Calculated properties

## monoclinic ordered TiSi0.875Ge0.125 (P2/m, No. 10)
DFT-PBE results
density of states within about 0.4 eV of the Fermi level: 0.626 states/eV per atom

## hcp rhenium (P63/mmc, No. 194), Fe_Re center, 1 in 36
DFT (r2SCAN) results
remark: doubtful: it includes the strain energy of another functional's geometry
substitution energy: 0.79 eV

## rhombohedral ordered GaP0.2As0.8 (R3m, No. 160), Bi_As center (site 1 of 4), 6.25% Bi
DFT (LDA) results
computed widest gap near the Fermi level: 0.311 eV
computed gap between filled and empty levels: 0.311 eV
experimental value: GaP0.2As0.8 (alloy, F-43m): band gap 1.67 eV (polycrystal, 1e+17 carriers per cm³, 300 K, direct, electroreflectance)

## rhombohedral chromium silicon tritelluride (R-3, No. 148), nanosheet, 3 layers
DFT-PBE results
net moment: 0.60 μB per atom

## monoclinic Pt3PdGeSi3 (Pm, No. 6)
DFT (LDA) results
density of states within about 0.4 eV of the Fermi level: 0.255 states/eV per atom

## KSb2 (Fd-3m)
r2SCAN+rVV10 results
remark: doubtful: the k-mesh, or the interpolation on it, may be too coarse
density of states within about 0.4 eV of the Fermi level: 0.249 states/eV per atom

## SrPbZrNbO6 (P2/m)
DFT-PBEsol results
density of states within about 0.4 eV of the Fermi level: 0.280 states/eV per atom

## NaNbO3 (R3c)
PET-OMat-S+D3(BJ) (machine-learned potential) results
volume: 12.2 Å³ per atom
experimental value: volume 11.93 Å³/atom (84 K, diffraction)

## chalcopyrite ZGP (110) surface (I-42d, No. 122), 9.7 Å film
r2SCAN+D3(BJ) results
remark: doubtful: it includes the strain energy of another functional's geometry
surface energy: 1.05 J/m²

## trigonal CuSbPCl (P3m1, No. 156), nanosheet, 1 layer
DFT (LDA) results
cleavage energy: 0.38 J/m²

## ε-Au3In, V_Au^0 center (site 1 of 2), 32-atom cell, Au-rich
DFT-PBEsol results
defect formation energy: 0.40 eV

## orthorhombic Pb2OFCl (110) surface (Cmme, No. 67), 10.6 Å film
DFT-PBE results
surface energy: 0.30 J/m²

## Cs2Pt3S4 (Fmmm)
DFT-PBE results
hole mass (harmonic mean over directions): 2.148 m_e

## GaAl5N6, thin (10-10)-oriented layer, about 9 Å thick ({11-20} on the underlying hexagonal axes)
optB88-vdW results
electron affinity: 3.21 eV

## InS (C2/m), sheet, 1 layer
PBEsol+D3(BJ) results
ionization potential: 5.72 eV

## cubic ordered Cd0.75Hg0.25S (P-43m, No. 215)
Stillinger-Weber (force field) results
shear modulus (Hill average): 36.84 GPa
Young's modulus (Hill average): 92.44 GPa
energy of mixing from HgS and CdS in the F-43m structure: 0.048 meV/atom
Poisson's ratio (Hill average): 0.255
longitudinal speed of sound in a polycrystal: 4.491 km/s
transverse speed of sound in a polycrystal: 2.576 km/s